Simulation summary

## Mg3Hf2TiN6 (C2/m), (100) surface, 19.8 Å film
HSEsol results
theoretical band-gap energy: 1.87 eV

## BeZnTe<sub>2</sub> (Pna2<sub>1</sub>, orthorhombic), (010) slab, 12.4 Å thick film
rSCAN results
theoretical band-gap energy: 2.41 eV

## CuPbAsO4 (P-1), (010) surface, 11.4 Å film
HISS+SOC results
theoretical band-gap energy: 3.71 eV

## Sc<sub>4</sub>BBr<sub>3</sub>Cl<sub>2</sub> (C2/m, monoclinic)
HSE06 hybrid DFT results
theoretical band-gap energy: 0.00 eV

## VW<sub>5</sub>Mo<sub>6</sub> (Immm, orthorhombic)
HISS results
theoretical band-gap energy: 0.00 eV

## LiInF<sub>3</sub> (P-1, triclinic)
HSE06 hybrid DFT results
theoretical band-gap energy: 4.83 eV

## MnIrCoAl (F-43m, cubic), (110) slab, 4.1 Å thick film
r2SCAN meta-GGA results
theoretical band-gap energy: 0.00 eV

## MgBi<sub>2</sub>O<sub>4</sub> (C2/m, monoclinic), (010) slab, 8.4 Å thick film
HSEsol results
theoretical band-gap energy: 3.14 eV

## Cu<sub>2</sub>GeS<sub>2</sub>Te (Imm2, orthorhombic)
HSEsol results
theoretical band-gap energy: 0.98 eV

## MnNb<sub>2</sub>Ge (Ama2, orthorhombic)
HSE06 hybrid DFT results
theoretical band-gap energy: 0.00 eV

## tetragonal TlS (I4/mcm), (100) surface, 11.5 Å film
r2SCAN meta-GGA results
theoretical band-gap energy: 1.33 eV
experiment: bulk TlS (I4/mcm): band gap = 0.96 eV (single crystal, thermal gap from intrinsic conductivity normal to the cleavage plane)

## Y5P4Sb (R-3m), (11-20) surface, 4.0 Å film
r2SCAN meta-GGA results
theoretical band-gap energy: 1.07 eV